Simulation summary

With r²SCAN+rVV10, harmonic, we obtain for CuAu-ordered AISe a lowest optical phonon at Γ (negative if imaginary) by r2SCAN of 27 cm⁻¹, a highest phonon at Γ without the LO shift by r2SCAN of 212 cm⁻¹, a lowest phonon among the waves that double the cell (negative if imaginary) by r2SCAN of -11 cm⁻¹, a most imaginary phonon (negative, or 0 if there is none) by r2SCAN of -11 cm⁻¹ and a top of the phonon spectrum by r2SCAN of 231 cm⁻¹. Experiment gives AgInSe2 (I-42d) a highest zone-centre phonon of 219 cm⁻¹ (single crystal, polarised far-infrared reflectivity at room temperature).

With r²SCAN, harmonic, we obtain for RbNbTeO6 [Imma] a lowest optical phonon at Γ (negative if imaginary) by r2SCAN of -92 cm⁻¹, a highest phonon at Γ without the LO shift by r2SCAN of 905 cm⁻¹, a lowest phonon among the waves that double the cell (negative if imaginary) by r2SCAN of -84 cm⁻¹, a most imaginary phonon (negative, or 0 if there is none) by r2SCAN of -92 cm⁻¹ and a top of the phonon spectrum by r2SCAN of 917 cm⁻¹.

Calculations on Ca4SiTe2 [I-42d, tetragonal] with r²SCAN, harmonic yield a lowest optical phonon at Γ (negative if imaginary) by r2SCAN of 68 cm⁻¹, a highest phonon at Γ without the LO shift by r2SCAN of 261 cm⁻¹, a lowest phonon among the waves that double the cell (negative if imaginary) by r2SCAN of 48 cm⁻¹, a most imaginary phonon (negative, or 0 if there is none) by r2SCAN of 0 cm⁻¹, a top of the phonon spectrum by r2SCAN of 296 cm⁻¹ and a mean phonon frequency by r2SCAN of 143 cm⁻¹.

Calculations on BaCaPd4Si4 [P4/mmm] with r²SCAN, harmonic yield a lowest optical phonon at Γ (negative if imaginary) by r2SCAN of 70 cm⁻¹, a highest phonon at Γ without the LO shift by r2SCAN of 349 cm⁻¹, a lowest phonon among the waves that double the cell (negative if imaginary) by r2SCAN of -4 cm⁻¹ and a top of the phonon spectrum by r2SCAN of 354 cm⁻¹.

Calculations on potassium chromium telluride (KCr2Te4) [R-3m, rhombohedral] with r²SCAN+rVV10, harmonic yield a lowest optical phonon at Γ (negative if imaginary) by r2SCAN of 27 cm⁻¹, a highest phonon at Γ without the LO shift by r2SCAN of 225 cm⁻¹, a lowest phonon among the waves that double the cell (negative if imaginary) by r2SCAN of 13 cm⁻¹, a most imaginary phonon (negative, or 0 if there is none) by r2SCAN of 0 cm⁻¹, a top of the phonon spectrum by r2SCAN of 228 cm⁻¹ and a mean phonon frequency by r2SCAN of 129 cm⁻¹.

Calculations on bismuth hafnium telluride (Bi6Hf9Te16) [P-1, triclinic] (element: Bi) with r²SCAN+rVV10, harmonic yield a lowest optical phonon at Γ (negative if imaginary) by r2SCAN of 6 cm⁻¹, a highest phonon at Γ without the LO shift by r2SCAN of 196 cm⁻¹, a lowest phonon among the waves that double the cell (negative if imaginary) by r2SCAN of 3 cm⁻¹, a most imaginary phonon (negative, or 0 if there is none) by r2SCAN of 0 cm⁻¹, a top of the phonon spectrum by r2SCAN of 197 cm⁻¹ and a mean phonon frequency by r2SCAN of 104 cm⁻¹.

Calculations on potassium palladium sulfide (K2PdS) [Cmcm, orthorhombic] with r²SCAN, harmonic yield a lowest optical phonon at Γ (negative if imaginary) by r2SCAN of 75 cm⁻¹, a highest phonon at Γ without the LO shift by r2SCAN of 283 cm⁻¹, a lowest phonon among the waves that double the cell (negative if imaginary) by r2SCAN of 41 cm⁻¹, a most imaginary phonon (negative, or 0 if there is none) by r2SCAN of 0 cm⁻¹, a top of the phonon spectrum by r2SCAN of 286 cm⁻¹ and a mean phonon frequency by r2SCAN of 133 cm⁻¹.

With r²SCAN, harmonic, we obtain for Cs2Zr9Ru12Al5Sb2 [P-4m2, tetragonal] (element: Cs) a lowest optical phonon at Γ (negative if imaginary) by r2SCAN of 21 cm⁻¹, a highest phonon at Γ without the LO shift by r2SCAN of 332 cm⁻¹, a lowest phonon among the waves that double the cell (negative if imaginary) by r2SCAN of 7 cm⁻¹, a most imaginary phonon (negative, or 0 if there is none) by r2SCAN of 0 cm⁻¹, a top of the phonon spectrum by r2SCAN of 333 cm⁻¹ and a mean phonon frequency by r2SCAN of 172 cm⁻¹.

Calculations on lutetium osmium gallium silicide (Lu6Os6Ga16Si) [Fm-3m, cubic] with r²SCAN, harmonic yield a lowest optical phonon at Γ (negative if imaginary) by r2SCAN of 60 cm⁻¹, a highest phonon at Γ without the LO shift by r2SCAN of 294 cm⁻¹, a lowest phonon among the waves that double the cell (negative if imaginary) by r2SCAN of 40 cm⁻¹, a most imaginary phonon (negative, or 0 if there is none) by r2SCAN of 0 cm⁻¹, a top of the phonon spectrum by r2SCAN of 295 cm⁻¹ and a mean phonon frequency by r2SCAN of 148 cm⁻¹.

With r²SCAN+rVV10, harmonic, we obtain for Ba3Ag4 intermetallic [Immm, orthorhombic] a lowest optical phonon at Γ (negative if imaginary) by r2SCAN of 36 cm⁻¹, a highest phonon at Γ without the LO shift by r2SCAN of 136 cm⁻¹, a lowest phonon among the waves that double the cell (negative if imaginary) by r2SCAN of 20 cm⁻¹, a most imaginary phonon (negative, or 0 if there is none) by r2SCAN of 0 cm⁻¹, a top of the phonon spectrum by r2SCAN of 141 cm⁻¹ and a mean phonon frequency by r2SCAN of 74 cm⁻¹.

With r²SCAN, harmonic, we obtain for YAl2 [Fd-3m] a lowest optical phonon at Γ (negative if imaginary) by r2SCAN of 163 cm⁻¹, a highest phonon at Γ without the LO shift by r2SCAN of 391 cm⁻¹, a lowest phonon among the waves that double the cell (negative if imaginary) by r2SCAN of 114 cm⁻¹, a most imaginary phonon (negative, or 0 if there is none) by r2SCAN of 0 cm⁻¹, a top of the phonon spectrum by r2SCAN of 391 cm⁻¹ and a mean phonon frequency by r2SCAN of 209 cm⁻¹.

With r²SCAN, harmonic, we obtain for PtGe3O8 [P-421m] a lowest optical phonon at Γ (negative if imaginary) by r2SCAN of 114 cm⁻¹, a highest phonon at Γ without the LO shift by r2SCAN of 863 cm⁻¹, a lowest phonon among the waves that double the cell (negative if imaginary) by r2SCAN of 54 cm⁻¹, a most imaginary phonon (negative, or 0 if there is none) by r2SCAN of 0 cm⁻¹, a top of the phonon spectrum by r2SCAN of 882 cm⁻¹ and a mean phonon frequency by r2SCAN of 445 cm⁻¹.